Sn2SbS2I3 in Cmc21 / DFT-LDA / computed bandgap energy: 0.51 eV [experimental value: Sn2SbS2I3 (orthorhombic, Cmcm): band gap 1.65 eV]
alpha-germanium(II) selenide / HSE06@PBE / computed bandgap energy: 1.14 eV [experimental value: band gap 1.08 eV (powder, optical reflectance)]
In2GaAlP4 in P3m1, (11-20) surface, 6.1 Å film / HSE06@PBE / computed bandgap energy: 1.85 eV [experimental value: bulk Al0.25Ga0.25In0.5P (alloy, F-43m): band gap 2.25 eV (disordered alloy, at direct-indirect crossover composition)]
Fe2SeTe in P-6m2, (11-20) surface, 6.0 Å film / GGA-PBE / computed bandgap energy: 0.00 eV
ordered PbSe0.5S0.5 in #123 / GGA-PBEsol (remark: doubtful: the gap is so narrow that the bands may be crossed or inverted) / computed bandgap energy: 0.07 eV [experimental value: PbSe0.5S0.5 (alloy, Fm-3m): band gap 0.33 eV (300 K)]
HfWCN in P31m / r²SCAN / computed bandgap energy: 0.00 eV
Ge2N4Sn in #6 / HSE06@PBE / computed bandgap energy: 2.43 eV
CoOPtSe in #160, (11-20) slab, t_film = 6.3 Å / GGA-PBE (remark: doubtful: the gap is so narrow that the bands may be crossed or inverted) / computed bandgap energy: 0.06 eV
GaInS3 in #12 / HSE / computed bandgap energy: 1.87 eV [experimental value: GaInS3 (P61): band gap 2.73 eV (imaging spectroscopic ellipsometry)]
low quartz (silicon(IV) oxide), (0001) slab, t_film = 7.3 Å / GGA-PBE / computed bandgap energy: 3.81 eV [experimental value: bulk SiO2 (quartz, P3121): band gap 9.0 eV (approximate)]
BInN2 in #8 / GGA-PBE / computed bandgap energy: 0.81 eV
Zn2Ti3O8 in R-3m, (0001) surface, 4.7 Å film / DFT-LDA / computed bandgap energy: 2.50 eV
GeN8Si2Sn2Zr in #6 / DFT-LDA / computed bandgap energy: 1.33 eV
AlHSnSr in #156, (11-20) slab, t_film = 6.7 Å / GGA-PBEsol / computed bandgap energy: 0.00 eV
antifluorite Rb2Se in Fm-3m, (111) surface, 18.4 Å film / GGA-PBEsol / computed bandgap energy: 1.79 eV
AgFSSr in #129, (100) slab, t_film = 4.0 Å / GGA-PBEsol / computed bandgap energy: 1.22 eV
AlAsPTl in #156, (11-20) slab, t_film = 12.3 Å / r²SCAN / computed bandgap energy: 0.75 eV
ordered Sn0.25Si0.75 in #160, (11-20) slab, hydrogen-terminated film, 10.2 Å thick / HSEsol / computed bandgap energy: 1.54 eV
hexagonal LaCl3 in P63/m / GGA-PBEsol / computed bandgap energy: 4.03 eV [experimental value: band gap 7.0 eV]
Co2Cu in P-3m1, (11-20) surface, 3.7 Å film / GGA-PBEsol / computed bandgap energy: 0.00 eV
orthorhombic bismuth triselenide, free-standing 2D crystal, thickness 1 layer / r2SCAN+D4 / computed bandgap energy: 1.50 eV [experimental value: Bi2Se3 (tetradymite-type layered, R-3m): optical gap 0.82 eV (few layers, film, 2 layers, optical absorption)]
N2VZr in #166 / GGA-PBEsol / computed bandgap energy: 0.00 eV
CdMgSSe in R3m, (11-20) surface, 4.2 Å film / GGA-PBE / computed bandgap energy: 2.59 eV
F4PbSr in #166, (11-20) slab, t_film = 6.2 Å / GGA-PBE / computed bandgap energy: 4.40 eV